With r2SCAN+U, we obtain for Bi2CuFeO6 (R3) a volume of 12.1 Å³/atom.

With r2SCAN, we obtain for FeBe4Si (F-43m) a volume of 8.2 Å³/atom.

Calculations on Zn(NH2)Cl (Pna21) with r2SCAN yield a volume of 13.3 Å³/atom.

With r2SCAN, we obtain for NiSc6N4 (I4/mmm) a volume of 13.2 Å³/atom.

With r2SCAN, we obtain for Ni3InSn2 (P6/mmm) a volume of 17.0 Å³/atom.

With r2SCAN+U, we obtain for Ca2V2O7 (P-1) a volume of 14.8 Å³/atom.

With r2SCAN+U, we obtain for CuPtO2 (Pmmm) a volume of 11.9 Å³/atom.

Calculations on Sb6Te13 (R-3m) with rev-vdW-DF2 yield a volume of 32.1 Å³/atom.

Experiment gives Cu2Se (F-43m) a volume of 16.60 Å³/atom (diffraction). With r2SCAN+rVV10, we obtain for copper(I) selenide (Cu2Se) (P4212) a volume of 17.9 Å³/atom.

With r2SCAN, we obtain for LiBa2Mg2Ga5N8 (P2/m) a volume of 13.0 Å³/atom.

Experimentally, (SF3)(BF4) (Pnma) has a volume of 13.77 Å³/atom (diffraction). With HSEsol, we obtain for (SF3)(BF4) (R3) a volume of 18.9 Å³/atom.

Calculations on NaSc(TeO3)2 (R3) with HSE06+D3 yield a volume of 15.3 Å³/atom.

With r2SCAN, we obtain for Mo5Ge3 (I4/mcm) a volume of 15.0 Å³/atom.

Calculations on Ni4ZnAl2Ge (I4/mmm) with r2SCAN yield a volume of 11.8 Å³/atom.

Calculations on LiAg3Ni2O6 (C2/m) with r2SCAN+U yield a volume of 10.9 Å³/atom.

Calculations on Sn(PO4)F (Pnma) with r2SCAN+rVV10 yield a volume of 12.5 Å³/atom.